Calculated properties

According to r2SCAN+D3(BJ), a free-standing 2D crystal of tungsten molybdenum sulfide (WMoS₄) (Cm, monoclinic) (2-layer slab) has a calculated lowest direct bandgap of 1.788 eV. In the lab, bulk Mo0.5W0.5S2 (alloy, 2H, P63/mmc) shows a smallest direct gap of 1.94 eV (80 K, reflectance spectroscopy).